Calculated properties

LDA run on dibarium nitride (Ba2N) in R-3m, (11-20) slab, film 7.9 angstroms in thickness finished: work function φ = 0.60 eV
LDA run on WGeSi in Cmcm, (001) surface, 6.9 Å film finished: work function φ = 4.58 eV
r²SCAN run on BiSbSe2Te, point defect Cl_{Te} in a sheet, 1 in every 7 substituted finished: work function φ = 4.68 eV
PBE run on (110)-oriented B2 nickel monoaluminide surface in Pm-3m, film 12.1 angstroms in thickness finished: work function φ = 4.70 eV; vs experiment: work function = 4.81 eV (CsCl structure (B2), (110) face, photoemission low-energy cutoff)
r²SCAN run on PtTe (platinum telluride) in R-3m, nanosheet, 4 ML finished: work function φ = 4.71 eV
LDA run on (100)-oriented MnP-type nickel monosilicide surface in Pnma, film 5.2 angstroms in thickness finished: work function φ = 5.12 eV; vs experiment: NiSi (Pnma): work function = 4.82 eV
LDA run on TiSnSe4 (titanium tin selenide) in P2/m, nanosheet, 2 ML finished: work function φ = 5.99 eV
PBE run on (110)-oriented fcc copper surface, film 3.8 angstroms in thickness finished: work function φ = 4.30 eV; vs experiment: work function = 4.7 eV (fcc, (110) face)
PBEsol run on TaWO4 (tantalum tungsten oxide) in Cmmm, (010) slab, film 14.2 angstroms in thickness finished: work function φ = 5.09 eV
PBEsol run on VTaC2 (vanadium tantalum carbide) in P4/mmm, (110) slab, film 4.4 angstroms in thickness finished: work function φ = 3.69 eV
WC run on aluminum nitride (AlN), point defect Ge_{Al} in a sheet, 1 in every 16 substituted (remark: doubtful: the k-mesh, or the interpolation on it, may be too coarse) finished: work function φ = 1.86 eV
LDA run on CoNiSi in Pnma, (001) surface, 10.5 Å film finished: work function φ = 4.95 eV
PBEsol run on (100)-oriented PtPdGeSi surface in Pmn21, film 7.2 angstroms in thickness finished: work function φ = 4.65 eV
PBE run on TiTaSi4 (titanium tantalum silicide) in F222, (110) slab, film 6.3 angstroms in thickness finished: work function φ = 4.20 eV
PBE run on (001)-oriented Ni2GeSi surface in P21/m, film 11.5 angstroms in thickness finished: work function φ = 4.44 eV
rev-vdW-DF2 run on 3R-niobium disulfide, nanosheet, 2 ML finished: work function φ = 6.31 eV
LDA run on SrLaGe4 (strontium lanthanum germanide) in P6/mmm, (11-20) slab, film 6.6 angstroms in thickness finished: work function φ = 3.84 eV
PBEsol run on Nb in Im-3m, (111) surface, 6.6 Å film finished: work function φ = 3.69 eV; vs experiment: work function = 4.36 eV (bcc, single crystal, (111) face)
PBE run on CoNiSi2 (cobalt nickel silicide) in P21, (001) slab, film 17.9 angstroms in thickness finished: work function φ = 4.75 eV
PBEsol run on Co2ZrSi2 (cobalt zirconium silicide) in I4/mmm, (100) slab, film 5.6 angstroms in thickness finished: work function φ = 4.57 eV
r²SCAN run on Sr2LaTaAs4 (strontium lanthanum tantalum arsenide) in C2/m, (100) slab, film 14.3 angstroms in thickness finished: work function φ = 1.52 eV
BLYP run on NaHg2 intermetallic, (10-10) thin film, thickness ≈ 14 Å, Al substituted for the outermost Hg finished: work function φ = 3.57 eV
PBE run on Mn2FeGe (manganese iron germanide) in Ama2, (100) slab, film 6.2 angstroms in thickness finished: work function φ = 4.57 eV
PBE run on (001)-oriented face-centered cubic iridium surface, film 11.5 angstroms in thickness finished: work function φ = 5.57 eV; vs experiment: work function = 5.67 eV (fcc, single crystal, (001) face)